Calculated properties

formula  symmetry  system  method  remark  result  measured
V2MoRe  F-43m, #216  -  HSE03  -  theoretical energy band gap 0.00 eV  -
Cs2CaZnAs2  P-4m2  -  DFT-PBEsol  -  maximum phonon frequency at Γ (simulation cell) 252.2 cm^-1  -
ZrAuPdAl  F-43m, #216  -  DFT-PBEsol  -  bulk modulus K 159 GPa  -
ZnHfO3  R3c  +0.75% uniaxial strain along [1-100]  GLLB-SC  -  theoretical Eg^dir 6.066 eV  -
Cs2SnCl5I  I4mm, #107  -  DFT-HSE06  -  theoretical energy band gap 2.94 eV  -
B2 VRu  Pm-3m, #221  ε_biax = +3% in the (110) plane  r2SCAN+D3(BJ)-ATM  -  volume 13.6 Å3/atom  unstrained VRu (Pm-3m): volume = 13.37 Å³/atom (diffraction)
Pt2CuAl  P4/mmm, #123  -  DFT-r2SCAN  -  lowest zone-center optical phonon frequency (negative if imaginary) 96.59 cm^-1  -
MnRuAuAl  F-43m, #216  -  DFT-HSE06  -  theoretical energy band gap 0.00 eV  -
delafossite copper gallium oxide  R-3m, #166  -  DFT-HSE06  -  theoretical energy band gap 2.41 eV  band gap = 2.55 eV (powder, optical absorption)
Zr2O  P-3m1  -  DFT-HSE06  -  lowest zone-center optical phonon frequency (negative if imaginary) 122.9 cm^-1  -
beta-HgS  F-43m  +3% biaxial strain in the (001) plane, other dimensions held  WC  -  energy difference ΔE with respect to the unstrained lattice 20.72 meV per atom; average in-plane stress (tensile positive) 4.087 GPa  -
NbRuIrCo  Pmmm, #47  ε_biax = -1.6% in the (001) plane  rMS-RPBEl  -  volume 13.4 Å3/atom  -
Pd3Ge  Pm-3m  on the lattice of Pd3Sn  DFT-HSE06  without LO-TO splitting  ω_max(Γ) 185 cm^-1  -
chromium diboride (CrB2)  R-3m, #166  -  r2SCAN-L  -  average DOS within approximately ±0.2 eV of the Fermi level 0.408 states/eV per atom  -
vanadium disulfide (VS2)  R-3m, #166  (0001) biaxial strain, ε∥ = +1.6%, ε⊥ = 0  r2SCAN+D3(BJ)  -  lowest zone-center optical phonon frequency (negative if imaginary) 155.2 cm^-1  -
RbCdInCl6  P312, #149  -  DFT-PBEsol  doubtful  hole effective mass (harmonic mean over directions) 5.948 mₑ  -
Ca3Al2As4  C2/c  +1.2% biaxial strain in the (010) plane  PET-MAD-S 1.6 (machine-learned potential)  -  lowest zone-center optical phonon frequency (negative if imaginary) 64.14 cm^-1  -
titanium monoselenide (TiSe)  P63/mmc, #194  -  LDA (VWN)  -  average DOS within approximately ±0.2 eV of the Fermi level 0.572 states/eV per atom; average vF 2.463 10⁵ m/s  -
GaSbOS2  P4/nmm  -  rVV10  -  formation enthalpy -0.63 eV/atom  -
MgGeN2  R3m  +0.5% uniaxial strain along [0001]  TPSS  -  theoretical Eg^dir 0.239 eV  MgGeN2 (Pna21): band gap = 4.28 eV (film, optical transmittance)
VMo3Ga2C2  P3m1, #156  -  DFT-HSE06  doubtful: it includes the strain energy of another functional's geometry  formation enthalpy -0.27 eV/atom  -
SrAuZn  Imma, #74  at the lattice parameters of SrRhZn  DFT-r2SCAN  -  theoretical energy band gap 0.00 eV  -
scheelite-type yttrium orthovanadate  I41/a, #88  (100) biaxial strain, ε∥ = -3%, ε⊥ = 0  DFT-PBEsol  -  theoretical Eg^dir 2.777 eV  unstrained YVO4 (I41/amd): optical gap = 4.0 eV (absorption edge, approximate)
Zn3WN4  I-42m, #121  -  DFT-PBEsol  -  lowest zone-center optical phonon frequency (negative if imaginary) 141.0 cm^-1; lattice thermal conductivity at 300 K, averaged over x, y and z 41.68 W m-1 K-1; κ_lat ⊥ c at 300 K 41.41 W m-1 K-1; average κL at 300 K (isotopically pure) 47.02 W m-1 K-1  -
paramontroseite vanadium dioxide  -  -  DFT-PBEsol  -  average DOS within approximately ±0.4 eV of the Fermi level 0.512 states/eV per atom; electron spin polarization in an energy window around EF 85.89 %; largest local spin magnetic moment μ_spin 0.840 Bohr magnetons  -
Rb2NaBaF6  Fm-3m, #225  -  DFT-PBEsol  -  lowest zone-center optical phonon frequency (negative if imaginary) -90.96 cm^-1  -
Sr2AgAuO4  C2/m, #12  ε_biax = +1% in the (100) plane  DFT-HSE06  -  lowest zone-center optical phonon frequency (negative if imaginary) 62.79 cm^-1  -
La6Pb3O2  I4/mmm, #139  -  TM  -  formation enthalpy -1.47 eV/atom  -
Ti2TaMo3  Cmmm, #65  +1% uniaxial deformation along [100]  EAM (force field)  -  energy difference ΔE with respect to the unstrained lattice 1.212 meV per atom; uniaxial stress (tension positive) 2.370 GPa  -
ordered BaZn2Al0.5Ga0.5Pb  Amm2, #38  -  AM05  doubtful  average DOS within approximately ±0.2 eV of the Fermi level 0.381 states/eV per atom  -
Ca2ZnF6  P-3m1, #164  -  DFT-PBEsol  doubtful  hole effective mass (harmonic mean over directions) 2.136 mₑ  -
Ta3Au2  I4/mmm  -  WC  -  average DOS within approximately ±0.2 eV of the Fermi level 0.607 states/eV per atom  -